DFT results

crystal & symmetry & case & lab value & method & remark & magnetic moment [μB per atom] \\
\hline
Nb3Co2Ga3 & P-62m & - & - & PBEsol+SOC & - & 0.21 \\
VSe$_{2}$ & #194 & in the unit cell of VS$_{2}$ & - & r2SCAN+D3(BJ) & - & 0.31 \\
Ni2Ag3 & R-3m & - & - & r²SCAN & doubtful & 0.27 \\
Mn4CP & I422 & on the lattice of Mn4BC & - & HSE & - & 1.66 \\
Fe$_{9}$SnSi$_{2}$ & #71 & - & - & r²SCAN & - & 1.77 \\
MgHfFe$_{4}$ & #216 & - & - & SCAN & - & 1.40 \\
ScPtNi$_{2}$ & #123 & under 10 GPa pressure & - & HSE12 & - & 0.26 \\
CuSnF$_{6}$ & #2 & - & - & N12-SX & - & 0.12 \\
MoCoRh$_{5}$In & #47 & - & - & GGA-PBEsol & - & 0.06 \\
Co$_{2}$AgAl$_{2}$ & #8 & - & - & HISS & - & 0.75 \\
FeVF$_{6}$ & #225 & in the unit cell of FeNbF$_{6}$ & - & GGA-PBEsol & doubtful: the cells may be in different spin or electronic states, so their differences needn't come from the stated change & 0.70 \\
Pb2Mn2S3Te & Pm & - & - & DFT-LDA & - & 0.00 \\
ZnIrBa$_2$O$_6$ & Fm$\bar{3}$m & -2% biaxial strain parallel to (001) & - & PBEsol+SOC & not the ground state & 0.15 \\
Fe$_{3}$Ge & #223 & - & Fe3Ge (hexagonal DO19, P63/mmc): saturation moment per atom 1.637 μB (5 K, VSM magnetometry) & r²SCAN & - & 2.00 \\
Fe$_{3}$GaGe$_{2}$ & #65 & - & - & r²SCAN & - & 1.01 \\
CeCoSi$_{2}$ & #63 & - & - & MS1 & - & 0.26 \\
AgMnInTe$_{3}$ & #1 & - & - & MVS & - & 0.00 \\
FeIr$_{2}$Rh$_{2}$ & #8 & - & - & r²SCAN & not the ground state & 0.77 \\
ScFe & #221 & - & - & HSE & - & 0.85 \\
Zr$_{3}$V$_{3}$C$_{5}$N & #123 & - & - & r2SCAN+D3(BJ) & - & 0.18 \\
TmZn2 & Imma & - & - & r²SCAN & - & 0.56 \\
LiCo$_{2}$GaS$_{4}$ & #121 & - & - & SCAN+rVV10 & - & 0.00 \\
Co4Al3Ge & P4/mmm & - & - & HISS & doubtful: the cells may be in different spin or electronic states, so their differences needn't come from the stated change & 0.38 \\
CoHgC$_{4}$N$_{4}$Se$_{3}$S & #1 & in the unit cell of CdHgC$_{4}$N$_{4}$Se$_{3}$S & - & r²SCAN & - & 0.21 \\
Co$_{3}$NiMn$_{4}$ & #229 & - & - & DFT-LDA & - & 1.97 \\
CdHgVO4 & Cm & - & - & DFT-LDA & - & 0.14 \\
CoIrPt$_{4}$ & #12 & - & - & GGA-PBEsol & - & 0.52 \\
MgFeO$_{4}$ & #30 & - & - & r2SCAN+SOC & - & 0.33 \\
Pb$_{3}$FeNb$_{2}$O$_{9}$ & #164 & - & - & r²SCAN & - & 0.27 \\
Co$_{2}$FeCu$_{7}$ & #6 & - & - & GGA-PBEsol & - & 0.55 \\
Ba$_{2}$LuFeO$_{6}$ & #225 & - & - & r2SCAN-L & not the ground state & 0.30 \\
VSnS2Se2 & P-3m1 & - & - & rVV10 & - & 0.17 \\